1. NbSe3 in P21/m: PBEsol+DMFT at 600 K with a fixed double counting minimum of the magnetic-ion character at the VBM and at the CBM (DMFT, 0 if gapless or if the gap is set by a wide band) 0.00 %
2. Ge2La2Pt in P42mc: PBEsol computed VBM–CBM gap 0.00 eV
3. Mn4PdPt3 in I4/mmm: BEEF-vdW volume 15.1 Å3/atom
4. HgI2 in P-3m1, (01-11) surface: r2SCAN+rVV10 IP 6.29 eV
5. CoLiMnSb in F-43m: r2SCAN formation energy from the elements -0.20 eV/atom
6. alpha-quartz GeO2 in P3221: r2SCAN net magnetization 0.00 μB/atom
7. Ag2LiO4V in P-1: r2SCAN formation energy from the elements -1.68 eV/atom
8. CdSb4Se4 in P-3m1: r2SCAN+rVV10 shear modulus of elasticity 19 GPa, modulus of elasticity 48 GPa
9. beta-MnO2 in P42/mnm: HSE06 computed lowest direct bandgap 2.20 eV, crystal density 5.30 g cm⁻³, energy above the lowest-energy combination of other phases -33 meV/atom [measured: band gap = 0.26 eV (powder), density = 5 g/cm³ (pyrolusite (beta, rutile type), approximate value)]
10. Ca11La3Sm2O14 in P4mm, compare: mixture: RPBE (remark: 4f levels left out) RPBE band gap 0.00 eV
11. O6Re2Tc in P-31m: r2SCAN computed lowest direct bandgap 0.18 eV
12. DyF6K3 in P3m1: r2SCAN formation energy from the elements -3.47 eV/atom
13. Ca2S4Sn in P21/m: r2SCAN+rVV10 formation energy from the elements -1.40 eV/atom
14. PtSe2Sr in C2/m: r2SCAN computed VBM–CBM gap 0.39 eV
15. H3Pr(20-1) surface in C2/m: PBEsol E_surf 1.04 J m-2
16. CsAu in Fm-3m: HSE06 computed VBM–CBM gap 2.50 eV [measured: CsAu (CsCl type, Pm-3m): optical gap = 2.6 eV (298 K)]
17. CrITe in R3m: r2SCAN+rVV10 fit to orders width of the magnon spectrum from mapping the energies of magnetic orders onto a spin model 133 meV, paramagnetic Curie temperature θ_p by total-energy mapping of magnetic orders 498 K, mean-field magnetic transition temperature from exchange constants fitted to the energies of spin configurations 498 K
18. BaO3Sr2(10-12) surface in P-3m1: r2SCAN E_surf 0.52 J m-2
19. HfTe5 in P-3m1, no spin: r2SCAN+rVV10 volume 32.6 Å3/atom [measured: HfTe5 (Cmcm): volume = 32.95 Å³/atom (diffraction)]
20. BiMgZn(10-12) surface in P-3m1: r2SCAN+rVV10 workfunction 4.51 eV
21. Zr2SiN4 in P21/m: r2SCAN volume 12.6 Å3/atom
22. CoFeN4Ni2Sr2 in P-1: r2SCAN volume 15.2 Å3/atom
23. Be2AlGe2N5 in P21: r2SCAN net magnetization 0.00 μB/atom
24. CuF6Ta in I4/m: HSE06 computed lowest direct bandgap 2.87 eV